First-principles data

## Ga2Si2O7 (C2/m), at the lattice parameters of In2Si2O7
mBJ results
calculated minimum direct band gap: 4.297 eV

## HfZrTi2Ni4Ge4 (Pm), strained +2.25% in shear between [010] and [001]
HSE06 results
calculated minimum direct band gap: 0.740 eV
total energy per atom referenced to zero strain: 2.305 meV/atom
shear stress σs: 2.100 GPa

## 4H-SiC (P63mc), -1% biaxial strain in the (10-10) plane
HSE06 results
calculated minimum direct band gap: 4.379 eV
lab value: unstrained SiC (3C, F-43m): smallest direct gap 6.0 eV (298 K)

## silver lutetium bromide Ag3LuBr6 (R3)
HSE06 results
calculated minimum direct band gap: 3.345 eV

## Al3As2Sb (P3m1)
r2SCANh results
calculated minimum direct band gap: 1.649 eV

## Cu2ZnSiSSe3 (Cm), (001)-plane biaxial strain: +1.6%, cell clamped out of plane
HSE06 results
calculated minimum direct band gap: 1.631 eV
total energy per atom referenced to zero strain: 4.938 meV/atom
average in-plane stress (σxx + σyy)/2 (tensile > 0): 2.297 GPa

## ZnO (zinc oxide) (P4_2/mnm), uniaxial [001] strain of +2.4%
evGW0@r2SCAN results
calculated minimum direct band gap: 2.787 eV
lab value: unstrained ZnO (hexagonal, P63mc): band gap 3.3 eV

## Al2BAs3 (P3m1), under an applied pressure of 4.5 GPa
HSE06 results
calculated minimum direct band gap: 1.398 eV

## mercury zinc selenide HgZn2Se3 (Imm2)
CAM-B3LYP results
calculated minimum direct band gap: 3.784 eV

## Ag2CdSiS4 (Pmn21), +1.6% biaxial strain in the (010) plane, other dimensions held
LDA results
calculated minimum direct band gap: 0.792 eV
lab value: unstrained Ag2CdSiS4 (Pmn21): band gap 2.56 eV (powder, diffuse reflectance)

## Zn2SnTe2Se2 (P2), under an applied pressure of 6 GPa
B1WC results
calculated minimum direct band gap: 0.253 eV

## gallium lead telluride Ga2PbTe4 (C2/m)
HSE06 results
remark: doubtful
calculated minimum direct band gap: 0.510 eV

## Al2B3N5 (R3m), under an applied pressure of 20 GPa
TASK results
calculated minimum direct band gap: 4.829 eV

## Ru-Ga compound RuGa2 (Fddd), biaxially strained by +0.75% in the (001) plane
r2SCAN results
calculated minimum direct band gap: 1.173 eV

## ZnIn2Te4 (zinc indium telluride) (R3m)
HSE06+D3(BJ) results
calculated minimum direct band gap: 0.790 eV
lab value: ZnIn2Te4 (phase not stated): smallest direct gap 1.87 eV (300 K, unpolarized, reflection)

## Cs2KOCl (P4/mmm)
MN12-SX results
remark: doubtful: the run may have ended in a false, metastable or unconverged electronic or spin state
calculated minimum direct band gap: 0.809 eV

## silver cadmium indium oxide AgCd2InO4 (I-42m)
HISS results
calculated minimum direct band gap: 1.589 eV
harmonic average of the effective mass of holes over crystal directions: 1.092 m_0

## rubidium gold hydride Rb2AuH5 (I4mm), (001)-plane biaxial strain: +3.6%, cell clamped out of plane
mBJ results
calculated minimum direct band gap: 2.855 eV

## greenockite (cadmium sulfide), under an applied pressure of 3 GPa
DD-r2SCANH results
calculated minimum direct band gap: 2.689 eV
lab value: CdS (P63mc) at ambient pressure: band gap 2.4 eV (295 K)

## cadmium zinc telluride Cd2Zn3Te5 (I-4m2)
r2SCAN0 results
calculated minimum direct band gap: 2.746 eV
lab value: Cd0.4Zn0.6Te (alloy, zincblende, F-43m): optical gap 1.7 eV (film, direct, thermally evaporated, annealed at 400 C in Ar, UV-VIS-NIR spectroscopy)

## copper gallium chloride CuGaCl4 (I-4), biaxially strained by -2% in the (001) plane
HSE06 results
calculated minimum direct band gap: 3.876 eV

## CdAlSbTe (R3m)
r2SCAN+D3(BJ) results
calculated minimum direct band gap: 1.445 eV

## scandium gallium aluminum nitride Sc2GaAlN4 (P4/mmm)
WC results
calculated minimum direct band gap: 0.714 eV

## 1T-HfS2 (P-3m1), at 2 GPa
HSE06+D3(BJ) results
calculated minimum direct band gap: 2.668 eV